First-principles data

chalcopyrite CuBS2, +0.5% axial strain in the [110] direction
functional: HISS
theoretical min. direct gap: 3.211 eV
measured: unstrained CuBS2 (I-42d): band gap 3.61 eV (powder, UV-Vis diffuse reflectance)

BiAgF4 in P4/mmm, no. 123
functional: TPSSh
theoretical min. direct gap: 3.162 eV

RbKCs2Se2 in P-4m2, no. 115, keeping the Cs2KRbTe2 lattice
functional: HSE06
theoretical min. direct gap: 2.289 eV

SrZnOTe in P63mc, +1.5% biaxial strain in the (10-10) plane
functional: r2SCAN+D3(BJ)-ATM
theoretical min. direct gap: 2.279 eV

HfY2O5 in Cmcm, no. 63, keeping the La2HfO5 lattice
functional: GGA-PBEsol
theoretical min. direct gap: 3.876 eV

Na2KCsTe2 in P4mm, no. 99, biaxially strained by -1.2% in the (110) plane
functional: LDA
theoretical min. direct gap: 1.746 eV

ZrRu2Si in Fm-3m, on the lattice of TiRu2Si
functional: HSEsol
theoretical min. direct gap: 1.185 eV

InAl5As4P2 in P3m1
functional: HSE06
theoretical min. direct gap: 2.426 eV
reciprocal of the direction-averaged inverse hole effective mass: 0.331 m_e

CuNa4CsO2Se in P4/mmm, no. 123
functional: HSE12
theoretical min. direct gap: 2.493 eV
reciprocal of the direction-averaged inverse hole effective mass: 0.608 m_e
Voigt–Reuss–Hill shear modulus: 13.16 GPa
Hill-averaged Young's modulus: 34.80 GPa
single-crystal elastic constant C11: 46.83 GPa
single-crystal elastic constant C12: 31.55 GPa

La2Ge2S3OCl2 in Pm
functional: HSE06
theoretical min. direct gap: 1.976 eV
reciprocal of the direction-averaged inverse hole effective mass: 1.692 m_e

ScBaSiF in P4/nmm, no. 129
functional: GW (G₀W₀@r2SCAN)
theoretical min. direct gap: 1.722 eV

B3AlSb4 in Pm, no. 6
functional: HISS
theoretical min. direct gap: 0.838 eV

AgYSrS2Se in Cmcm, no. 63
functional: LMBJ
theoretical min. direct gap: 2.260 eV

InVO4 in Cmcm, +0.8% uniaxial strain along [100]
functional: HSE06
theoretical min. direct gap: 4.692 eV

ordered Cd0.75Zn0.25S in I-42m, no. 121
functional: r2SCAN+rVV10
theoretical min. direct gap: 1.660 eV

Hf2N2S in P-3m1, at 8 GPa
functional: HSE06
theoretical min. direct gap: 3.017 eV

AsSeBr in P2_1/m, no. 11, keeping the AsSeCl lattice
functional: HSE06+D3(BJ)
theoretical min. direct gap: 1.504 eV

Ge3Si2 in I41/amd
functional: optB88-vdW
theoretical min. direct gap: 0.513 eV

Al2GaScN4 in P3m1, no. 156, -1% axial strain in the [0001] direction
functional: mBEEF
theoretical min. direct gap: 3.633 eV

strontium dicarbide in C2/m, no. 12
functional: WC
theoretical min. direct gap: 2.494 eV

beta-gallium(II) selenide, at a pressure of 1 GPa
functional: DSH
theoretical min. direct gap: 2.255 eV
measured: GaSe (P63/mmc) at ambient pressure: smallest direct gap 1.97 eV (powder, diffuse reflectance)

CaTiF6 in Fm-3m
functional: HSEsol
theoretical min. direct gap: 7.233 eV

YAcNa2S4 in P2/m, no. 10, at a pressure of 6 GPa
functional: M06-SX
theoretical min. direct gap: 3.387 eV

InGaN2 in R3m
functional: LDA
remark: doubtful: the gap is so narrow that the bands may be crossed or inverted
theoretical min. direct gap: 0.138 eV
measured: In0.5Ga0.5N (alloy, wurtzite, P63mc): band gap 1.75 eV (film, 295 K, optical absorption)

Ga2Au2Te3Se in C2, no. 5, biaxially strained by -2.4% in the (001) plane
functional: HSE06
theoretical min. direct gap: 0.288 eV

zinc blende beryllium sulphide in F-43m, no. 216, -2% axial strain in the [110] direction
functional: r²SCAN
theoretical min. direct gap: 5.994 eV

MgCa2S3 in Cc, no. 9, keeping the Ca2MgSe3 lattice
functional: HSE06
theoretical min. direct gap: 4.012 eV

Ba2Bi2O2Te3 in C2/m
functional: HSE06
theoretical min. direct gap: 1.765 eV

AlB6N4P3 in R3m, no. 160, biaxially strained by +3% in the (0001) plane
functional: SCAN+rVV10
theoretical min. direct gap: 0.884 eV

ordered Ga0.25Al0.75Bi in P-4m2, no. 115
functional: TASK
remark: doubtful: the gap is so narrow that the bands may be crossed or inverted
theoretical min. direct gap: 0.138 eV

Ga2AgLiTe4 in I-4, no. 82
functional: vdW-DF3-opt1
theoretical min. direct gap: 0.988 eV

BiSbSeTe2 in P2/m, no. 10
functional: HSE12
theoretical min. direct gap: 0.640 eV